First-principles data

compound  symmetry  system  theory  remark  result  experiment
ScZn3  Pm-3m  -  LDA  doubtful: it includes the strain energy of another functional's geometry  formation energy -0.24 eV/atom  -
GeS2  Ibam  on the lattice of SiS2  r²SCAN+D3(BJ)  -  avg. NN distance rNN 2.207 Å; mean bond length between the Ge site and its 4 nearest neighbours 2.207 Å  -
trigonal ZnAl2GeO6  P-3m1, trigonal  -  rVV10  doubtful; without LO-TO splitting  highest Γ-point phonon frequency 862 cm⁻¹  -
Li2ZrO3  Cmmm  -  HSE06  -  volume per atom 10.7 Å^3/atom  -
rhombohedral SrMgCuZn  R3m, rhombohedral  -  MACE-MPA-0 (machine-learned potential)  -  volume per atom 25.0 Å^3/atom  -
trigonal BeCd2Te3  P3m1, trigonal  +2.4% biaxial strain in the (0001) plane  GGA-PBEsol  doubtful  ε∞ (isotropic average) 8.456; direction-averaged n(0) 2.908  -
trigonal SnInBiSe  P3m1, trigonal  -  TASK  -  hole eff. mass (directional harmonic avg.) 0.236 m₀  -
trigonal Zr4Ga2CN  P-3m1, trigonal  -  PET-MAD-S 1.6 (machine-learned potential)  without LO-TO splitting  highest Γ-point phonon frequency 570 cm⁻¹  -
hexagonal KAgTe  P-62m, hexagonal  -  BEEF-vdW  -  volume per atom 30.5 Å^3/atom  -
tetragonal LuAu2In2  I4/mmm, tetragonal  on the lattice of LaAu2In2  HSE06  -  D(E) averaged from about 0.2 eV below to about 0.2 eV above EF 0.396 states/eV per atom  -
tetragonal NbW4  I4/mmm, tetragonal  -  GGA-PBEsol  -  frequency of the lowest Γ-point optical mode (negative values denote imaginary frequencies) 107.0 cm⁻¹; phonon contribution to the basal-plane electrical resistivity at 300 K 4.132 micro-ohm cm; phonon contribution to the c-axis resistivity at 300 K 5.100 micro-ohm cm; λe-ph 0.161; 300 K electron mean free path 28.41 nm  -
zinc-blende boron arsenide  -  -  GGA-PBEsol  without LO-TO splitting  highest Γ-point phonon frequency 691 cm⁻¹  highest zone-centre phonon 698 cm⁻¹ (zinc blende, single crystal, 294 K, Raman spectroscopy)